Simulation summary

When Heusler AlNi₂Sc is calculated with PBEsol, the shear modulus is 66 GPa and the Young's modulus is 171 GPa.
We ran r²SCAN+rVV10 on the (100) facet of orthorhombic Pb₂IrLa₅ (Pbam) and found that its work function is 2.6 eV.
When orthorhombic ReY₂C₂ (Pnma) is calculated with r²SCAN+rVV10, the bulk modulus is 131 GPa.
We ran r²SCAN+rVV10 on monoclinic Ta₄HfBa₃O₁₅ (Pc) and found that its magnetic moment is 0.0 μB per atom.
When the (001) facet of monoclinic Hf₄BN₂ (C2/m) is calculated with the study of adsorption in HSE06+D4 (starting from r²SCAN's structures), the adsorption energy of H by HSE06+D4 is -1.585 eV.
When orthorhombic calcium tellurate (CaTeO₄) (Pbcn) is calculated with r²SCAN+rVV10, the volume is 14 Å³ per atom. When CaTeO4 (Pna21) is measured, the volume is 16.87 Å³/atom (293 K, diffraction).
When the (001) surface of YTi2Ir2 (I4/mmm) is calculated with r2SCAN, the surface energy is 1.7 J/m².
When the (311) facet of cubic Cd₈Pt₄Ca₃ (Fm3̄m) is calculated with r2SCAN, the surface energy is 1.0 J/m².
We ran r²SCAN+rVV10 on rhombohedral lithium monoboride (LiB) (R3̄m) and found that its shear modulus is 37 GPa and its Young's modulus is 85 GPa.
We ran r2SCAN on the (100) facet of B20 iron germanide and found that its surface energy is 1.3 J/m².
We ran a fit to the RPA's screening (on r²SCAN's bands) on orthorhombic indium monosulfide (InS) (Pnnm) and found that its inverse range of the screening is 1.22 Å⁻¹.
When the (001) facet of tetragonal BeCu₇ (P4/mmm) is calculated with r2SCAN, the surface energy is 1.7 J/m².
When hexagonal Bi₃CuZr₅ (P6₃/mcm) is calculated with r2SCAN, the magnetic moment is 0.0 μB per atom.
When V2Al5Ge5 (Cmcm) is calculated with r2SCAN, the magnetic moment is 0.0 μB per atom.
When the (010) surface of Er4OsBr4 (C2/c) is calculated with r2SCAN, the surface energy is 0.2 J/m².
We ran r2SCAN on L12 YPt3 (Pm-3m) and found that its bulk modulus is 186 GPa.
When Bi2OSe2 (P4/nmm) is calculated with vdW-DF-cx, the density is 8.26 g/cm³ and the energy above competing phases is 38 meV/atom.
We ran r2SCAN on Ti₂LiO₄ spinel and found that its formation energy is -3.1 eV per atom.
We ran r2SCAN on Fe2MoO4 (Cm) and found that its magnetic moment is 0.0 μB per atom. Experiment gives Fe2MoO4 (inverse spinel, Fd-3m) a saturation moment per atom of 0.0257 μB (0 K).
We ran HSE06 on monoclinic Na₆FeS₄O₁₆ (P2₁/c) and found that its calculated least direct gap is 4.23 eV.
We ran RPA, on RPBE's structures on the (001) facet of tetragonal GaMnSi (I4/mmm) and found that its adsorption energy of CO in the RPA is -0.19 eV.
We ran r2SCAN on Li3AsO4 (Pmn21) and found that its density is 3.18 g/cm³, its energy above competing phases is -144 meV/atom and its cohesive energy is 4.43 eV/atom. Experimentally, it has a density of 3.07 g/cm³ (orthorhombic, 288 K).
We ran r2SCAN on BaCaGdNbO6 (P222) and found that its density is 6.02 g/cm³, its energy above competing phases is 59 meV/atom and its cohesive energy is 6.47 eV/atom.
When trigonal ZrSeS (P3m1) is calculated with r²SCAN+D4, the step in the vacuum level across a free layer is 0.08 eV.